At the r²SCAN+D4 level, AlSiSe (R-3m) shows a density of 3.17 g/cm³.
According to Boltzmann equation in r²SCAN, Li<sub>2</sub>MgCrRe<sub>2</sub>B<sub>6</sub>P<sub>12</sub> (Cmc2<sub>1</sub>) has a coherence fraction κ<sub>C</sub>/(κ<sub>P</sub> + κ<sub>C</sub>) at 300 K from r2SCAN BTE calculations of 6.83 %, a maximum-to-minimum directional phonon thermal conductivity ratio at 300 K from the r²SCAN functional of 5.9, a minimum over directions of the r2SCAN lattice thermal conductivity (LTC) at 300 K of 1.76 W/(m·K), a mode-averaged phonon linewidth normalized by frequency at 300 K with the r2SCAN meta-GGA of 0.6 % and a κ<sub>l</sub>,avg (300 K, phonon BTE, r2SCAN) of 7.38 W/(m·K).
At the HSE06 level, Zn<sub>2</sub>SiS<sub>2</sub> (Imm2) shows a magnetization M of 0.0 μB/atom.
According to AMSET without the carriers' screening of phonons (r²SCAN's bands fitted to HSE06's, with spin-orbit coupling), AuAsTe (C2/c) (temperature: 600, bands: hse06, carriers: electrons, doping: 19) has a POP share of the total electron scattering rate at 600 K (pure crystal) of 72 %, an inverse electron lifetime due to polar phonons in the impurity-free crystal at 600 K of 5.6 per ps, an electrical conductivity at an electron concentration of 10¹⁹ cm⁻³ and 600 K (AMSET) of 975 S/cm and an AMSET thermopower at n = 10¹⁹ cm⁻³ and T = 600 K of -319 μV K⁻¹.
In experiments on CeO2 (Fm-3m), the thermal conductivity is 10.8 W/(m K) (300 K). At the Boltzmann equation in r²SCAN level, ceria (CeO<sub>2</sub>) (temperature: 300) shows a κ<sub>l</sub>,avg (300 K, phonon BTE, r2SCAN) of 13.95 W/(m·K), a minimum over directions of the r2SCAN lattice thermal conductivity (LTC) at 300 K of 14.0 W/(m·K), a lattice thermal conductivity anisotropy ratio κ<sub>max</sub>/κ<sub>min</sub> at 300 K (BTE, r2SCAN) of 1.00, an average frequency-normalised phonon linewidth at 300 K (Boltzmann transport, r2SCAN) of 2.23 % and a coherence fraction κ<sub>C</sub>/(κ<sub>P</sub> + κ<sub>C</sub>) at 300 K from r2SCAN BTE calculations of 3.70 %.
At the HSE06 level, LiPbAt3 (P3m1) shows a theoretical E<sub>g</sub>^dir of 2.09 eV.
According to r²SCAN+U, IrWO<sub>6</sub> (R-3) has an average volume per atom of 13 A^3/atom.
At the r2SCAN level, Mn<sub>3</sub>Co<sub>3</sub>Ge<sub>2</sub>P (P-62m) shows a formation energy from the elements of -0.4 eV per atom.
Experimentally, AgCl (Fm-3m) has a shear modulus of 8.1 GPa (rock salt, 300 K, Hill average of single-crystal constants, ultrasonic pulse) and a Young's modulus of 20 GPa. At the r2SCAN level, chlorargyrite (AgCl) shows a shear elastic modulus of 8 GPa and a Young's modulus E of 24 GPa.
At the r2SCAN level, the (2 1 1) surface plane of GaN (Pm-3n) shows a surface energy of 1.3 J/m².
At the r²SCAN+rVV10 level, the (1 0 3) surface plane of Ba<sub>6</sub>SrBi<sub>3</sub>F<sub>8</sub> (P4mm) shows a surface energy of 0.6 J/m².
At the r²SCAN+rVV10 level, Mg(OH)Br (P6<sub>3</sub>mc) shows a lattice thermal conductivity along the most conductive direction at 300 K (dispersion-corrected r2SCAN) of 6.7 W/(m·K).